DFT results

Experimentally, CrB2 (P6/mmm) has an ordered moment of 0.5 μB (for Cr, in a cycloidal order, by neutron scattering, on a very thin sample). When AlB2-type CrB2 [P6/mmm] (+2.25% biaxial strain in the (11-20) plane, other dimensions held) is calculated with HSE06, the electronic density of states near the Fermi level (within about 0.2 eV) is 0.177 states/eV per atom, the degree of spin polarisation around EF is 2.74 %, the highest spin moment of any atom is 2.542 μ_B, the strain energy per atom is 14.75 meV/atom and the average in-plane stress (σxx + σyy)/2 (tensile > 0) is 12.66 GPa.